- LaAgSeS (space group P3m1): SevenNet-0 (machine-learned potential) ΔH$_f$ -1.33 eV/atom
- Ga$_2$AlNP$_2$ (space group Imm2): N12 ΔH$_f$ -0.38 eV/atom
- Hf4O (space group Pm-3m): PBEsol ΔH$_f$ -1.10 eV/atom
- WTiSiGe$_3$ (space group C2): r2SCAN ΔH$_f$ -0.15 eV/atom
- ZrRuRh$_2$B (space group P4/mmm): OFR2 ΔH$_f$ -0.64 eV/atom
- YAlSe$_3$ (space group R3m): r2SCAN+rVV10 ΔH$_f$ -1.44 eV/atom
- CaLaAuCu (space group F-43m): SCAN ΔH$_f$ -0.59 eV/atom
- AgCu$_2$SiS$_4$ (space group I$\bar{4}$2m): r2SCAN+D3(BJ) ΔH$_f$ -0.53 eV/atom
- TiAuZn2 (space group F-43m): HSE06 (remark: doubtful: it includes the strain energy of another functional's geometry) ΔH$_f$ -0.25 eV/atom
- CuPO$_2$ (space group I$\bar{4}$2d): r2SCAN+D3(BJ)-ATM ΔH$_f$ -0.34 eV/atom
- C15 ZrCo$_2$ (space group Fd$\bar{3}$m): MACE-MPA-0 (machine-learned potential) ΔH$_f$ -0.31 eV/atom [experimental value: formation enthalpy -107 kJ/mol (298 K, direct synthesis calorimetry)]
- CdAl4P4Se (space group R3m): BEEF-vdW ΔH$_f$ -0.61 eV/atom
- Na3Sr3AsSb2 (space group P-62m): PBEsol ΔH$_f$ -0.84 eV/atom
- CsBC (space group P$\bar{6}$m2): RPA@r2SCAN (remark: doubtful: it includes the strain energy of another functional's geometry) ΔH$_f$ 0.66 eV/atom
- ZrPt$_2$Zn (space group P4/mmm): r2SCAN+SOC ΔH$_f$ -0.75 eV/atom
- Ag3Zn2Al (space group Cmmm): RPA@r2SCAN ΔH$_f$ -0.06 eV/atom
- WPtCuZn (space group F$\bar{4}$3m): PET-OMAD-S (machine-learned potential) ΔH$_f$ 0.13 eV/atom
- Li2TeSeO6F2 (space group Cm): HSE06+D3(BJ) ΔH$_f$ -1.32 eV/atom
- GaY$_4$N$_5$ (space group Imm2): PET-OMat-S+D3(BJ) (machine-learned potential) ΔH$_f$ -1.34 eV/atom
- SrSiN$_2$ (space group Cmce): PBEsol ΔH$_f$ -1.30 eV/atom
- Sr$_2$OsH$_6$ (space group Fm$\bar{3}$m): r2SCAN ΔH$_f$ -0.69 eV/atom
- K$_2$ZrF$_6$ (space group P$\bar{3}$1m): r2SCAN ΔH$_f$ -3.65 eV/atom
- PtPdPb (space group C2/m): PBEsol ΔH$_f$ -0.13 eV/atom
- Al4LaY (space group F-43m): mBEEF ΔH$_f$ -0.54 eV/atom
- MgZrAuPd (space group F$\bar{4}$3m): RPA@r2SCAN ΔH$_f$ -0.63 eV/atom
- PbCdSn2Se4 (space group P2/m): WC (remark: doubtful: it includes the strain energy of another functional's geometry) ΔH$_f$ -0.45 eV/atom
- Mn$_2$SnNi$_9$ (space group P$\bar{3}$m1): PBEsol ΔH$_f$ -0.11 eV/atom
- NiPtAl2 (space group P4/mmm): BEEF-vdW ΔH$_f$ -0.77 eV/atom
- Cd$_2$Hg$_2$SeTe$_3$ (space group Pmm2): MS2 (remark: doubtful: it includes the strain energy of another functional's geometry) ΔH$_f$ -0.30 eV/atom
- Si$_3$GeN$_4$O$_2$ (space group P1): BLYP (remark: doubtful: it includes the strain energy of another functional's geometry) ΔH$_f$ -1.29 eV/atom
- Ta$_2$Ti$_3$CN$_4$ (space group P$\bar{6}$m2): HSE06 (remark: doubtful: it includes the strain energy of another functional's geometry) ΔH$_f$ -1.23 eV/atom
- Ca$_2$Pd$_2$Cu (space group Immm): optB88-vdW (remark: doubtful: it includes the strain energy of another functional's geometry) ΔH$_f$ -0.65 eV/atom